r2SCAN run on orthorhombic Mg1 Sb2 (space group Immm) finished: lattice parameter a = 5.306 Å, lattice parameter b = 6.006 Å, c = 9.860 Å, crystallographic density D_x = 5.661 g/cc, average distance from each atom to its closest neighbor = 3.003 Å
r2SCAN run on trigonal C3 Si2 Ti1 (space group P3m1), 15 GPa finished: lattice parameter a = 3.077 Å, c = 7.704 Å, crystallographic density D_x = 3.681 g/cc, average distance from each atom to its closest neighbor = 1.871 Å, shortest C–neighbor distance in the first coordination shell = 1.841 Å, largest C–ligand distance in the first coordination shell = 2.032 Å
r2SCAN run on cubic Al1 B3 N4 (space group P-43m), 4 GPa finished: lattice parameter a = 3.808 Å, crystallographic density D_x = 3.471 g/cc, average distance from each atom to its closest neighbor = 1.632 Å, shortest B–neighbor distance in the first coordination shell = 1.613 Å, largest B–ligand distance in the first coordination shell = 1.613 Å, volumetric strain = -1.203 %
HSE06+D3 run on monoclinic SO2 (sulfur(IV) oxide) (space group P2_1) (remark: doubtful: two programs disagree under rVV10) finished: lattice parameter a = 4.123 Å
r2SCAN run on hexagonal B2 Ba3 O12 Ti3 (space group P-62m) finished: lattice parameter a = 8.799 Å, c = 3.814 Å, crystallographic density D_x = 4.995 g/cc, average distance from each atom to its closest neighbor = 1.807 Å, shortest Ba–neighbor distance in the first coordination shell = 2.709 Å, largest Ba–ligand distance in the first coordination shell = 3.286 Å; vs experiment: a = 8.738, c = 3.942 Å (diffraction)
r2SCAN run on orthorhombic Ag1 Cu4 Pt4 Ti1 (space group Pmmm), 10 GPa finished: lattice parameter a = 2.775 Å, lattice parameter b = 3.514 Å, c = 13.70 Å, crystallographic density D_x = 14.79 g/cc, average distance from each atom to its closest neighbor = 2.615 Å, shortest Pt–neighbor distance in the first coordination shell = 2.594 Å
r2SCAN run on ScAlN2 (space group P-4m2) finished: lattice parameter a = 3.261 Å, c = 4.662 Å, crystallographic density D_x = 3.347 g/cc, average distance from each atom to its closest neighbor = 1.969 Å, shortest Sc–neighbor distance in the first coordination shell = 2.083 Å, largest Sc–ligand distance in the first coordination shell = 2.083 Å
r²SCAN+D3(BJ) run on rhombohedral ZrTe2 (zirconium(IV) telluride) (space group R-3m), -0.5% equibiaxial strain in (0001) finished: lattice parameter a = 3.966 Å, c = 20.96 Å, crystallographic density D_x = 6.046 g/cc, average distance from each atom to its closest neighbor = 2.900 Å, shortest Zr–neighbor distance in the first coordination shell = 2.900 Å, largest Zr–ligand distance in the first coordination shell = 2.900 Å; vs experiment: unstrained ZrTe2 (P-3m1): density 6.38 g/cm³
r2SCAN run on rhombohedral Ca1 Ni4 O8 (space group R-3m), uniaxial [0001] strain of -0.5% finished: lattice parameter a = 5.661 Å, c = 16.61 Å, crystallographic density D_x = 4.354 g/cc, average distance from each atom to its closest neighbor = 1.919 Å, shortest Ca–neighbor distance in the first coordination shell = 2.356 Å, largest Ca–ligand distance in the first coordination shell = 2.356 Å
HSE06 run on orthorhombic F1 Ge1 La1 N2 (space group Cmcm), uniaxial [100] strain of -2.4% finished: lattice parameter a = 3.621 Å, lattice parameter b = 11.03 Å, c = 7.790 Å, crystallographic density D_x = 5.521 g/cc, average distance from each atom to its closest neighbor = 2.032 Å, shortest F–neighbor distance in the first coordination shell = 2.566 Å
r2SCAN run on 10H-zinc(II) sulfide finished: lattice parameter a = 3.810 Å, c = 31.14 Å, crystallographic density D_x = 4.134 g/cc, average distance from each atom to its closest neighbor = 2.333 Å; vs experiment: a = 3.824, c = 31.2 Å (wurtzite 10H); ZnS (wurtzite 2H, P63mc): density 4.09 g/cm³ (X-ray density)
r2SCAN run on tetragonal Fe2 Mn1 Ti3 (space group P4/mmm), 2 GPa finished: lattice parameter a = 2.938 Å, c = 8.873 Å, crystallographic density D_x = 6.725 g/cc, average distance from each atom to its closest neighbor = 2.546 Å, shortest Mn–neighbor distance in the first coordination shell = 2.562 Å, largest Mn–ligand distance in the first coordination shell = 2.562 Å